monoclinic Sr2MgO2I2 (C2/m) was studied in DFT-HSE06, where its calculated electronic band gap equals 4.51 eV.
Within DFT-r2SCAN, monoclinic Hg3BiI3 (Pm) (under uniaxial strain of -1.5% in the [010] direction) is found to have a calculated electronic band gap of 0.00 eV.
triclinic Mg4Sn3GeAs8 (P1) (under uniaxial strain of +2% in the [001] direction) was studied in DFT-HSE06, where its calculated electronic band gap equals 1.32 eV.
Within SCAN, hexagonal CaPdP (P6_3/mmc) (under biaxial strain of +2% in the (10-10) plane, other dimensions fixed) is found to have a calculated electronic band gap of 0.00 eV.
Ru2CoAl3 (P4/mmm) was studied in DFT-HSE06, where its calculated electronic band gap equals 0.00 eV.
Within DFT-r2SCAN, La9Co2NiBi3 (P-3m1) (-1.2% uniaxial strain along [1-100]) is found to have a calculated electronic band gap of 0.00 eV.
tetragonal Ni4AgAl5 (P4/mmm) was studied in LDA (VWN), where its calculated electronic band gap equals 0.00 eV.
Na2Pd3O4 (Immm) was studied in DFT-HSE06, where its calculated electronic band gap equals 1.97 eV.
Within DFT-HSE06, cubic LaPd3B (Pm-3m) is found to have a calculated electronic band gap of 0.00 eV.
rhombohedral ZnCN2 (R-3m) was studied in DFT-HSE06, where its calculated electronic band gap equals 3.39 eV. Experiment gives ZnCN2 (I-42d) a band gap of 4.32 eV (indirect gap).
tetragonal SiGe7 (P-4m2) (under 4.5 GPa) was studied in DFT (LDA), where its calculated electronic band gap equals 0.36 eV.
tetragonal CoZr4N5 (I4/m) (ISPIN = 1) was studied in rev-vdW-DF2, where its calculated electronic band gap equals 0.00 eV.